DFT results

LaPd2Ag3 (space group P6/mmm) was studied in PBEsol, where its computed band-gap energy equals 0.00 eV. Within OFR2, Ca2LaTaO6 (space group C2/m) (+2.25% shear strain between [100] and [010]) is found to have a computed band-gap energy of 3.49 eV. Within DD-r2SCANH, Cd4SeTe3 (space group P3m1) is found to have a computed band-gap energy of 1.51 eV. Al2Ga3TlAs6 (space group P3m1) (on the lattice of TlGa3Al2P6) was studied in r2SCAN+rVV10, where its computed band-gap energy equals 0.47 eV. SiO2 (silica) (space group C2221) was studied in HSE06, where its computed band-gap energy equals 7.48 eV. In experiments on SiO2 (P3221), the optical gap is 8.5 eV (the onset of absorption, not the exciton's peak, at 80 K, by optical absorption, on a single crystal). Within LDA (VWN), SnGaMn (space group I4mm) is found to have a computed band-gap energy of 0.00 eV. Within HSEsol, Ti3Mo5 (space group Fmmm) is found to have a computed band-gap energy of 0.00 eV. Ga2TeSe (space group R3m) (-1.5% biaxial strain in the (0001) plane) was studied in TASK, where its computed band-gap energy equals 1.92 eV. In the lab, GaTe0.5Se0.5 (alloy, monoclinic, C2/m) shows a band gap of 1.8 eV (nanostructure, photoluminescence). SnIn2Pd9 (space group P-3m1) was studied in HSE06, where its computed band-gap energy equals 0.00 eV. Ag2Nb (space group P6/mmm) was studied in r2SCAN-L, where its computed band-gap energy equals 0.00 eV. BTe (space group Fmm2) was studied in HSE06+D3, where its computed band-gap energy equals 1.97 eV. WY6O12 (space group R-3) was studied in PBEsol, where its computed band-gap energy equals 3.08 eV. Within GW (G0W0@r2SCAN), Pb2Ag2S3 (space group C2/m) (on the lattice of Na2Pb2S3) is found to have a computed band-gap energy of 1.55 eV. Within DD-r2SCANH, K2HgBr4 (space group C2/m) is found to have a computed band-gap energy of 4.21 eV. Within PBEsol, Al5P2Sb3 (space group R3m) is found to have a computed band-gap energy of 0.31 eV. BiRhI6 (space group C2) was studied in HSE06+D3(BJ), where its computed band-gap energy equals 1.79 eV. AlNb4SiN2 (space group P-6m2) was studied in HSE06, where its computed band-gap energy equals 0.00 eV. Ag2SrBaS2Se (space group Cm) was studied in DD-RSH-CAM+SOC, where its computed band-gap energy equals 2.32 eV. Within HSE06, PdW4Si5 (space group P4/mmm) is found to have a computed band-gap energy of 0.00 eV. Sr2CaLaIr (space group P4/mmm) was studied in HISS, where its computed band-gap energy equals 0.00 eV. Within DD-RSH-CAM, PtNaPS4 (space group I4/mcm) is found to have a computed band-gap energy of 3.42 eV. Within HSE06+D3(BJ), SnKFI2 (space group P21/m) (+3% biaxial strain in the (001) plane) is found to have a computed band-gap energy of 2.98 eV. Be2FrBO3F2 (space group R32) (+2% biaxial strain in the (0001) plane) was studied in HSE06, where its computed band-gap energy equals 7.39 eV. Cd8S2Te5Se (space group P1) was studied in HISS, where its computed band-gap energy equals 1.95 eV. 2H-silver indium oxide (space group P63/mmc) was studied in evGW0@PBEsol, where its computed band-gap energy equals 1.67 eV. When AgInO2 (R-3m) is measured, the optical gap is 2.1 eV (from a Tauc plot, at an unstated temperature, by diffuse reflectance, on a powder). Within HSE06, K2MoO2S2 (potassium dithiomolybdate) (space group C2/c) is found to have a computed band-gap energy of 3.09 eV. Within HSE06, AlAg2BS4 (space group I-4) is found to have a computed band-gap energy of 3.25 eV. Within vdW-DF3-opt1, PbGe2Si3N8 (space group R-3m) is found to have a computed band-gap energy of 0.76 eV. PdAgO2 (space group Pmmm) (+1% biaxial strain in the (001) plane) was studied in HSE06, where its computed band-gap energy equals 0.00 eV. Within HSE03+SOC, B1 tantalum carbide (-0.8% biaxial strain in the (110) plane) is found to have a computed band-gap energy of 0.00 eV. Ni2Co2Cu (space group C2/m) was studied in r²SCAN, where its computed band-gap energy equals 0.00 eV. Within r²SCAN, PtNi (space group P4/mmm) (on the lattice of RuPt) is found to have a computed band-gap energy of 0.00 eV. As measured, unstrained Pt0.5Ni0.5 (alloy, disordered fcc, Fm-3m) has a band gap of 0 eV (a metal, no gap).